DFT results

| formula | symmetry | system | functional | result | experiment |
|---|---|---|---|---|---|
| ZnF2 | I4/m, #87 | - | DFT-r2SCAN | cell volume per atom 14.2 A^3/atom | ZnF2 (P42/mnm): volume = 11.56 Å³/atom (293 K, diffraction) |
| WOCl3 | Imm2 | no spin | DFT-r2SCAN | formation energy per atom -1.44 eV/atom | WOCl3 (phase not stated): formation enthalpy = -694.1 kJ/mol, or -1.439 eV/atom (single crystal) |